First-principles data

the RPA on the bulk modulus (on r²SCAN's orbitals) run on RbSrCl3 (Pm-3m) finished: bulk modulus K calculated within the RPA = 24 GPa
the RPA on the bulk modulus (on r²SCAN's orbitals) run on Zn4Se3S (R3m) finished: bulk modulus K calculated within the RPA = 68.9 GPa
the RPA on the bulk modulus (on r²SCAN's orbitals) run on Zr2Ni3P4 (P-4m2) finished: bulk modulus K calculated within the RPA = 168 GPa
the RPA on the bulk modulus (on r²SCAN's orbitals) run on tetragonal AgMg₂AlSe₄ (I4̄2m, #121) finished: bulk modulus K calculated within the RPA = 55 GPa
the RPA on the bulk modulus (on r²SCAN's orbitals) run on hexagonal SrCu₆As₄ (P6̄m2, #187) finished: bulk modulus K calculated within the RPA = 95.3 GPa
the RPA on the bulk modulus (on r²SCAN's orbitals) run on chalcopyrite copper gallium ditelluride finished: bulk modulus K calculated within the RPA = 55 GPa [measured: bulk modulus = 44 GPa (chalcopyrite)]
the RPA on the bulk modulus (on r²SCAN's orbitals) run on orthorhombic Ti₃MoB₄ (Amm2, #38) finished: bulk modulus K calculated within the RPA = 240 GPa
the RPA on the bulk modulus (on r²SCAN's orbitals) run on hexagonal Zr₂ZnN (P6₃/mmc, #194) finished: bulk modulus K calculated within the RPA = 136 GPa
the RPA on the bulk modulus (on r²SCAN's orbitals) run on defect chalcopyrite zinc gallium telluride (I4̄, #82) finished: bulk modulus K calculated within the RPA = 37.4 GPa [measured: ZnGa2Te4 (alloy, I-42m): bulk modulus = 39.8 GPa (295 K, diamond-anvil X-ray diffraction to 12.1 GPa)]
the RPA on the bulk modulus (on r²SCAN's orbitals) run on cubic ordered GaAs₀.₇₅P₀.₂₅ (P4̄3m, #215) finished: bulk modulus K calculated within the RPA = 78 GPa
the RPA on the bulk modulus (on r²SCAN's orbitals) run on hexagonal Bi₂Si₃O₉ (P6₃/m, #176) finished: bulk modulus K calculated within the RPA = 60.3 GPa
the RPA on the bulk modulus (on r²SCAN's orbitals) run on tetragonal pentamolybdenum trisilicide finished: bulk modulus K calculated within the RPA = 245 GPa [measured: bulk modulus = 242 GPa (single crystal, average of single-crystal elastic constants)]
the RPA on the bulk modulus (on r²SCAN's orbitals) run on cubic CdSeO₄ (cadmium selenate) (F4̄3m, #216) finished: bulk modulus K calculated within the RPA = 56.2 GPa
the RPA on the bulk modulus (on r²SCAN's orbitals) run on wurtzite InN (P63mc) finished: bulk modulus K calculated within the RPA = 141.2 GPa [measured: bulk modulus = 139 GPa (wurtzite, from measured elastic constants)]
the RPA on the bulk modulus (on r²SCAN's orbitals) run on rhombohedral B₁₃C₂ (R3̄m, #166) finished: bulk modulus K calculated within the RPA = 225 GPa [measured: bulk modulus = 222 GPa (trigonal boron carbide, ordered, single crystal, 293 K, single-crystal XRD in diamond anvil cell)]
the RPA on the bulk modulus (on r²SCAN's orbitals) run on rhombohedral Sc₂NCl (R3̄m, #166) finished: bulk modulus K calculated within the RPA = 100.5 GPa
the RPA on the bulk modulus (on r²SCAN's orbitals) run on orthorhombic Y₂ZnSi₃ (Imm2, #44) finished: bulk modulus K calculated within the RPA = 92 GPa
the RPA on the bulk modulus (on r²SCAN's orbitals) run on Sc3AlN (Pm-3m) finished: bulk modulus K calculated within the RPA = 115 GPa
the RPA on the bulk modulus (on r²SCAN's orbitals) run on hexagonal Sc₂InN (P6₃/mmc, #194) finished: bulk modulus K calculated within the RPA = 112 GPa
the RPA on the bulk modulus (on r²SCAN's orbitals) run on SiSe (Fm-3m) finished: bulk modulus K calculated within the RPA = 63.3 GPa
the RPA on the bulk modulus (on r²SCAN's orbitals) run on rhombohedral HgGa₄P₄Se (R3m, #160) finished: bulk modulus K calculated within the RPA = 82.2 GPa
the RPA on the bulk modulus (on r²SCAN's orbitals) run on Li3RhAl4 (I4/mmm) finished: bulk modulus K calculated within the RPA = 79 GPa
the RPA on the bulk modulus (on r²SCAN's orbitals) run on Sc4AsTe3 (I4/mmm) finished: bulk modulus K calculated within the RPA = 68.8 GPa
the RPA on the bulk modulus (on r²SCAN's orbitals) run on YPtCu (Cmcm) finished: bulk modulus K calculated within the RPA = 112 GPa
the RPA on the bulk modulus (on r²SCAN's orbitals) run on rocksalt zirconium(III) nitride finished: bulk modulus K calculated within the RPA = 264 GPa [measured: bulk modulus = 248 GPa]
the RPA on the bulk modulus (on r²SCAN's orbitals) run on tetragonal Ni₆SnTe₂ (I4̄m2, #119) finished: bulk modulus K calculated within the RPA = 113.5 GPa
the RPA on the bulk modulus (on r²SCAN's orbitals) run on cubic Mg₃GaN (Pm3̄m, #221) finished: bulk modulus K calculated within the RPA = 79.4 GPa
the RPA on the bulk modulus (on r²SCAN's orbitals) run on ZnWO4 (P2/c) finished: bulk modulus K calculated within the RPA = 146 GPa [measured: bulk modulus = 145 GPa (wolframite, powder, high-pressure x-ray diffraction)]
the RPA on the bulk modulus (on r²SCAN's orbitals) run on Hf₂CS MAX phase (P6₃/mmc, #194) finished: bulk modulus K calculated within the RPA = 188 GPa
the RPA on the bulk modulus (on r²SCAN's orbitals) run on tetragonal LaNiAs₂ (P4/nmm, #129) finished: bulk modulus K calculated within the RPA = 98.1 GPa
the RPA on the bulk modulus (on r²SCAN's orbitals) run on tetragonal ScCo₂Si₂ (I4/mmm, #139) finished: bulk modulus K calculated within the RPA = 162.4 GPa
the RPA on the bulk modulus (on r²SCAN's orbitals) run on orthorhombic Sc₂ZnN (Cmcm, #63) finished: bulk modulus K calculated within the RPA = 113 GPa